## BiSbSe$_3$, 2D sheet, -1% biaxial strain in its plane
DFT (PBEsol) results
remark: without LO-TO splitting
ω$_{max}$(Γ): 206 cm^-1

## tetragonal Be$_{12}$Ti
DFT (PBEsol) results
crystal density: 2.324 g/cm³
average nearest-neighbor distance ⟨d$_{NN}$⟩: 2.162 angstrom
expt.: density 2.28 g/cm³ (ceramic)

## SiC$_7$ (space group P$\bar{4}$3m), +2% biaxial strain in the (001) plane
GW (G₀W₀@PBE) results
theoretical E$_g$ (direct): 3.513 eV

## Mn5Ga3Al2 (space group C2/m)
DFT (PBE) results
electronic DOS g(E$_F$): 0.492 states/eV per atom
near-E$_F$ spin polarization: -33.21 %
highest spin magnetic moment among all atomic sites: 2.496 μB

## NiCuAl$_2$ (space group P4/mmm), +1% uniaxial strain along [001]
DFT (PBE) results
remark: doubtful
uniaxial stress (tension positive): 0.358 GPa

## Ta2S5 (space group C2/m)
r2SCANh results
remark: doubtful: the step to a band edge, which was taken from another method's bands, may not hold here
theoretical E$_g$: 0.50 eV

## Al$_2$ScInN$_4$ (space group P2/m), +1.6% uniaxial strain along [001]
SCAN results
E$_{strain}$: 3.104 meV per atom
uniaxial stress (tension positive): 6.496 GPa

## molybdenum diboride (space group P6$_3$/mmc), at 16 GPa
DFT (PBEsol) results
relative change in volume ΔV/V$_0$: -4.561 %

## CsPbBr$_2$Cl (space group P4/mmm)
DFT (PBEsol) results
theoretical E$_g$ (direct): 1.254 eV
expt.: CsPbBr2Cl (alloy, Pnma): band gap 2.59 eV

## MnFe$_2$Co$_2$ (space group Fmmm), -3% biaxial strain in the (001) plane
r2SCAN meta-GGA results
electronic density of states near the Fermi level (within about 0.2 eV): 0.876 states/eV per atom
near-E$_F$ spin polarization: -11.22 %
highest spin magnetic moment among all atomic sites: 2.585 μB

## YSiGeNbS$_8$ (space group I$\bar{4}$m2), -3% biaxial strain in the (001) plane
DFT-LDA results
theoretical E$_g$ (direct): 0.883 eV

## Mg$_2$Cd$_4$Se$_3$Te$_3$ (space group P3m1), -0.8% uniaxial strain along [11-20]
MACE-MPA-0+D3(BJ) (machine-learned potential) results
volume: 31.1 Å3/atom

## Pd$_4$Al$_3$Pb (space group R3)
PET-MAD-S 1.6 (machine-learned potential) results
isotropic shear modulus μ (Hill approximation): 46.51 GPa
Hill-averaged Young's modulus: 124.3 GPa
elastic stiffness c11: 195.0 GPa
elastic stiffness c12: 91.74 GPa
elastic stiffness c13: 94.43 GPa
elastic stiffness c33: 192.0 GPa

## SrScB$_4$C$_4$ (space group P4/m)
DFT (PBE) results
theoretical E$_g$: 0.00 eV

## HfNbN$_2$ (space group C2)
rSCAN results
remark: doubtful: it includes the strain energy of another functional's geometry
ΔH$_f$: -1.64 eV atom⁻¹

## Ag$_2$YAuCl$_6$ (space group Fm$\bar{3}$m)
MS2 results
remark: doubtful: it includes the strain energy of another functional's geometry
ΔH$_f$: -0.70 eV atom⁻¹